DFT (PBEsol) run on CrKAs₂S₇ in C2 finished: largest spin moment on one atom = 2.680 μB
MS2 run on SrAsFeReO₆ in R3 finished: largest spin moment on one atom = 3.660 μB
r2SCAN meta-GGA run on NiCoNa₂F₆ in C2 finished: largest spin moment on one atom = 2.770 μB
rev-vdW-DF2 run on CuSe₂O₅ in C2/c, +1.5% (010) biaxial strain, out-of-plane dimension fixed (remark: not the ground state) finished: largest spin moment on one atom = 0.569 μB, energy relative to the unstrained cell = 0.568 meV/atom, mean in-plane stress, positive in tension = 0.801 GPa; vs lab value: CuSe2O5 (C2/c): ordered moment 0.52 μB (for Cu, at 6 K, by neutron diffraction, on a single crystal)
r2SCAN meta-GGA run on Ni₂K₂Rb₂O₅ in P2₁/c finished: largest spin moment on one atom = 1.730 μB
r2SCAN meta-GGA run on SnMnO₄ in Cmmm finished: largest spin moment on one atom = 2.832 μB
PW91 run on NiMgO₂ in R3̄m, (0001) in-plane biaxial strain of +1.2% finished: largest spin moment on one atom = 1.546 μB
DFT (PBE) run on NiMn₂Mo in R3̄m finished: largest spin moment on one atom = 1.240 μB
PBE+U run on Mo₂FeCsO₈ in P3̄m1 finished: largest spin moment on one atom = 4.350 μB
PBE+U run on MnMgSe₂ in P4̄m2, at 0.5 GPa finished: largest spin moment on one atom = 4.520 μB
PBE0 run on FeBiLaScO₆ in R3 (remark: not the ground state) finished: largest spin moment on one atom = 3.981 μB
WC run on MnCdSSe in Cm, +2.4% [010]/[001] shear strain finished: largest spin moment on one atom = 4.000 μB
PBE+U run on Sr4V2AgO9 in Fmm2 finished: largest spin moment on one atom = 0.650 μB
DFT (PBEsol) run on Sb2FeGaO6 in R3, -2% biaxial strain in the (0001) plane finished: largest spin moment on one atom = 3.908 μB, energy relative to the unstrained cell = 9.500 meV/atom, mean in-plane stress, positive in tension = -6.017 GPa
PBE+U run on NiHgP₂O₇ in C2/c finished: largest spin moment on one atom = 1.820 μB
PBE+D3(BJ) run on NiBr₂ in R3̄m finished: largest spin moment on one atom = 1.367 μB; vs lab value: ordered moment 2 μB (for Ni)
DFT (PBE) run on FeZrAs in Pnma finished: largest spin moment on one atom = 0.550 μB
DFT (PBE) run on AgAlMn2O6 in P4/mmm finished: largest spin moment on one atom = 2.686 μB
DFT (PBE) run on ScCr2C2 in Fddd finished: largest spin moment on one atom = 0.000 μB
DFT (PBEsol) run on PbFe2TiO6 in R3, on the lattice of PbFe2SnO6 finished: largest spin moment on one atom = 3.705 μB
DFT (PBEsol) run on VI₂ in P3̄m1 finished: largest spin moment on one atom = 2.491 μB
rev-vdW-DF2 run on CrSBr in Pmmn, -1.6% [001] uniaxial strain finished: largest spin moment on one atom = 2.885 μB, energy relative to the unstrained cell = 0.528 meV/atom, uniaxial stress, positive in tension = -0.365 GPa; vs lab value: unstrained CrSBr (orthorhombic FeOCl-type, Pmmn): ordered moment 3.09 μB (for Cr, 1.8 K, neutron powder diffraction)
DFT (PBEsol) run on Cr₃Hf₂N₅ in I4/mmm (remark: not the ground state; doubtful) finished: largest spin moment on one atom = 2.054 μB
r2SCAN meta-GGA run on spinel Cr₂CdS₄, (001) in-plane biaxial strain of +1% finished: largest spin moment on one atom = 2.809 μB, energy relative to the unstrained cell = 1.206 meV/atom, mean in-plane stress, positive in tension = 0.991 GPa; vs lab value: unstrained Cr2CdS4 (normal cubic spinel, Fd-3m): ordered moment 3 μB (single crystal, for Cr, 2 K, SQUID magnetometry)